DFT results

We ran DFT (PBE) on Al2Nb3Mo3C4 in P-3m1, No. 164 (-1.5% uniaxial strain along [11-20], other dimensions held) and found that its mean NN distance is 2.250 Å, its shortest Al–neighbor distance in the first coordination shell is 2.787 Å and its maximum first-shell Al–neighbour separation r_max is 3.069 Å. Experimentally, NbP (non-centrosymmetric body-centred tetragonal (NbAs type), I41md) has a highest zone-centre phonon of 389.2 cm⁻¹ (single crystal, 300 K, polarized micro-Raman). When NbP in P-6m2, No. 187 is calculated with PET-OMat-S (machine-learned potential) (remark: without LO-TO splitting), the top zone-centre optical mode is 363 cm^-1.